{"compound": "Ag2Se2Sr", "space_group": "P-3m1, trigonal", "method": "PET-MAD-S 1.6 (machine-learned potential)", "bulk elastic modulus [GPa]": 50}
{"compound": "AuCaCuSi2", "space_group": "I-4m2, tetragonal", "system": "on the lattice of CaNiCuSi2", "method": "r2SCAN", "mean nearest-neighbor separation [angstrom]": 2.455, "average of the 4 shortest interatomic distances from the Au site [angstrom]": 2.395}
{"compound": "C4Si2TaW", "space_group": "P3m1, trigonal", "method": "SevenNet-0 (machine-learned potential)", "elastic constant C11 [GPa]": 256.1, "elastic constant C12 [GPa]": 138.5, "elastic constant C13 [GPa]": 195.1, "elastic constant C33 [GPa]": 323.7, "elastic constant C44 [GPa]": -69.50}
{"compound": "AgAl2Cu2", "space_group": "P3m1, trigonal", "method": "HSE06", "E_f [eV atom⁻¹]": -0.12}
{"compound": "As2SrZn2", "space_group": "P-3m1, trigonal", "method": "PET-OMAD-S (machine-learned potential)", "elastic constant C44 [GPa]": 29.69, "Poisson's ratio (Voigt–Reuss–Hill average)": 0.249, "polycrystalline longitudinal sound velocity [km s⁻¹]": 4.306, "isotropic aggregate VS [km s⁻¹]": 2.489, "elastic Debye temperature θD [K]": 294.4}
{"compound": "Cu3InO6Y2", "space_group": "C2/m, monoclinic", "method": "r2SCAN", "V/N [Å^3/atom]": 14.8}
{"compound": "CdSe", "space_group": "Fm-3m", "system": "-2% biaxial strain in the (001) plane", "method": "PBEsol", "V/N [Å^3/atom]": 21.7, "experiment": "unstrained CdSe (P63mc): volume 28.05 Å³/atom (diffraction)"}
{"compound": "BaP2S8Ti", "space_group": "P-3, trigonal", "system": "+1.5% biaxial strain in the (0001) plane", "method": "DD-RSH-CAM", "theoretical E_gap [eV]": 1.80}
{"compound": "BHf4N3", "space_group": "Pm-3m, cubic", "method": "OFR2", "V/N [Å^3/atom]": 11.9}
{"compound": "CdGa2N8P2Zn3", "space_group": "P1, triclinic", "method": "PBEsol", "V/N [Å^3/atom]": 11.0}
{"compound": "MgO3Zn2", "space_group": "Immm, orthorhombic", "method": "PBEsol", "lowest zone-centre optic mode frequency (negative when imaginary) [cm-1]": 137.4, "lattice thermal conductivity at room temperature, averaged over x, y and z [W/m-K]": 10.88, "Tr(κL)/3 at room temperature with zero isotopic mass variance [W/m-K]": 11.02}
{"compound": "Cu3AsSe4", "space_group": "P-43m", "system": "at 1 GPa", "method": "r2SCAN", "lowest zone-centre optic mode frequency (negative when imaginary) [cm-1]": 60.94}
{"compound": "CdAs2", "space_group": "I4122", "system": "+1.6% uniaxial strain along [001], other dimensions held", "method": "r2SCAN", "elastic strain energy [meV per atom]": 1.804, "uniaxial stress (+ tensile, − compressive) [GPa]": 1.402}
{"compound": "Y2Si2O7 (yttrium pyrosilicate)", "space_group": "Fd-3m, cubic", "method": "r2SCAN", "V/N [Å^3/atom]": 10.1, "experiment": "Y2Si2O7 (C2/m): volume 12.91 Å³/atom (100 K, diffraction)"}
{"compound": "Te4Ti3", "space_group": "R-3m, rhombohedral", "method": "r²SCAN+rVV10", "mean density of states in a window of roughly ±0.2 eV centred on EF [states/eV per atom]": 0.675, "spin polarisation of the electronic states near the Fermi level [%]": 83.80, "largest on-site spin moment [μB]": 1.550}
{"compound": "Au4MgY", "space_group": "F-43m, cubic", "method": "PBEsol", "mean density of states in a window of roughly ±0.2 eV centred on EF [states/eV per atom]": 0.565, "shear modulus (VRH average) [GPa]": 30.50, "Hill Young's modulus EH [GPa]": 84.49, "elastic constant C11 [GPa]": 147.9, "elastic constant C12 [GPa]": 110.0, "elastic constant C44 [GPa]": 42.01}
{"compound": "HfZrLi2", "space_group": "P4mm", "system": "on the lattice of HfZrAg2", "method": "PBEsol", "remark": "without LO-TO splitting", "highest Γ-point phonon frequency [cm-1]": 410}
{"compound": "Ba2AuAlO4", "space_group": "P4/mmm", "method": "DD-r²SCANH", "theoretical direct band gap [eV]": 3.712}
{"compound": "Ta2W2Mo", "space_group": "C2/m", "method": "r2SCAN", "mean density of states in a window of roughly ±0.2 eV centred on EF [states/eV per atom]": 0.499}
{"compound": "MgCuO2", "space_group": "Cmme", "method": "SevenNet-0 (machine-learned potential)", "remark": "without LO-TO splitting", "highest Γ-point phonon frequency [cm-1]": 489}
{"compound": "Ag2NiO4Pd", "space_group": "P2/m, monoclinic", "system": "+1% biaxial strain in the (001) plane", "method": "r2SCAN", "lattice constant a [angstrom]": 6.183, "lattice parameter b [angstrom]": 2.904, "length of lattice vector c [angstrom]": 6.287, "ρ [g/cm3]": 7.295, "mean nearest-neighbor separation [angstrom]": 1.985, "min. Ag–1NN distance [angstrom]": 2.097}
{"compound": "CHf3N2", "space_group": "Immm, orthorhombic", "method": "LDA", "remark": "doubtful: it includes the strain energy of another functional's geometry", "E_f [eV atom⁻¹]": -1.84}
{"compound": "Al5NP3As", "space_group": "R3m", "method": "revM06", "theoretical direct band gap [eV]": 2.195}
{"compound": "Li2MgS4Sn", "space_group": "I-42m, tetragonal", "method": "PBEsol", "CBM effective mass [m₀]": 0.32}
{"compound": "F4O4P3Sb", "space_group": "P1, triclinic", "method": "r²SCAN+D3(BJ)", "remark": "without LO-TO splitting", "highest Γ-point phonon frequency [cm-1]": 1003}
{"compound": "Nb3Ti", "space_group": "Immm, orthorhombic", "method": "PBEsol", "V/N [Å^3/atom]": 17.2}
{"compound": "AlMoTi2", "space_group": "P4/mmm, tetragonal", "method": "PBEsol", "elastic Debye temperature θD [K]": 435.3}
{"compound": "bromellite (beryllium oxide)", "system": "-1% biaxial strain in the (10-10) plane", "method": "r2SCAN", "remark": "without LO-TO splitting", "highest Γ-point phonon frequency [cm-1]": 907, "experiment": "unstrained BeO (bromellite, P63mc): highest zone-centre phonon 1097 cm⁻¹ (Raman)"}
{"compound": "YRu", "space_group": "P63/mmc", "method": "PBEsol", "intrinsic resistivity at 300 K [μΩ cm]": 7.6}
{"compound": "Na2AcBiSe4", "space_group": "P2/m", "method": "r²SCAN+SOC", "E_f [eV atom⁻¹]": -1.38}
{"compound": "roquesite (copper indium sulfide)", "system": "+3% biaxial strain in the (001) plane", "method": "HSE06", "lowest zone-centre optic mode frequency (negative when imaginary) [cm-1]": 69.76}
{"compound": "La2AlGaO6", "space_group": "R-3", "method": "r2SCAN", "CBM effective mass [m₀]": 1.20}